Computed values

With GGA-PBEsol, we obtain for Cd5S3Se2 in R3m a cell length a of 4.194 Å, a lattice parameter c of 51.46 Å, a calculated density of 5.186 g cm⁻³, an average nearest-neighbour interatomic distance of 2.546 Å, a shortest Cd–neighbor distance in the first coordination shell of 2.522 Å and a longest Cd–X distance (X = first-shell neighbor) of 2.635 Å.
With GGA-PBE, we obtain for MgCoO2 in Pmc21 (remark: not the ground state) a net magnetization of 0.75 Bohr magnetons per atom.
With GGA-PBE, we obtain for W7Ta in P-4m2 (remark: doubtful) a near-Fermi-level density of states (DOS, window half-width ≈ 0.2 eV) of 0.458 states/eV per atom.
With GGA-PBEsol, we obtain for CaCN2 in R-3m a hole eff. mass (directional harmonic avg.) of 0.859 m_0.
Calculations on Ga3Al3N5As in Cm (biaxially strained by +2% in the (010) plane, cell otherwise fixed) with LAK yield a near-Fermi-level density of states (DOS, window half-width ≈ 0.4 eV) of 0.045 states/eV per atom.
With r²SCAN, we obtain for TiTa5Ru6 in P2/m (P = 12 GPa) a near-Fermi-level density of states (DOS, window half-width ≈ 0.4 eV) of 0.542 states/eV per atom.
With GFN1-xTB (tight binding), we obtain for β-silicon nitride (+1.5% isotropic strain within the (11-20) plane) a calculated minimum direct band gap of 5.211 eV. In the lab, unstrained Si3N4 (Fd-3m) shows a band gap of 4.85 eV (powder, soft X-ray emission and absorption).
Calculations on WHfCSi in R3m with r²SCAN (remark: doubtful) yield a near-Fermi-level density of states (DOS, window half-width ≈ 0.2 eV) of 0.237 states/eV per atom.
With WC, we obtain for NaEuZn2 in P4/mmm (P = 1 GPa) a near-Fermi-level density of states (DOS, window half-width ≈ 0.4 eV) of 1.049 states/eV per atom and a maximum spin magnetic moment on a single atom of 6.743 μB.
With PBE+D3(BJ), we obtain for InGaAlP3 in Imm2 (+1% biaxial strain in the (001) plane) a calculated bandgap of 1.43 eV.
With HSE06@PBE, we obtain for W2MoO9 in P-3m1 a calculated minimum direct band gap of 2.161 eV.
Calculations on Cu6SnSb in Pmm2 (under uniaxial strain of +3% in the [001] direction) with BLYP (remark: doubtful: it relaxed to a cell whose proportions differ from the given one's by over 8%) yield a cell volume per atom of 16.3 Å³ per atom.
With GGA-PBEsol, we obtain for CaSrZr2O6 in P4/mmm (P = 5 GPa) a cell volume per atom of 13.6 Å³ per atom.
With GGA-PBEsol, we obtain for Fe8PtNi3 in P-3m1 (under uniaxial strain of -0.75% in the [0001] direction) a near-Fermi-level density of states (DOS, window half-width ≈ 0.4 eV) of 1.144 states/eV per atom, a spin polarization near the Fermi level of -47.10 %, a maximum spin magnetic moment on a single atom of 2.627 μB, a strain energy Es of 0.737 meV per atom and an applied uniaxial stress (σ > 0 for tension) of -2.244 GPa.
Calculations on scandium(III) telluride (Sc2Te3) in R-3m with DFT-LDA yield a formation enthalpy of -1.23 eV/atom.
Calculations on a sheet of WMoTe4 with PBE0@PBE yield an E_vac − E_CBM of 2.92 eV.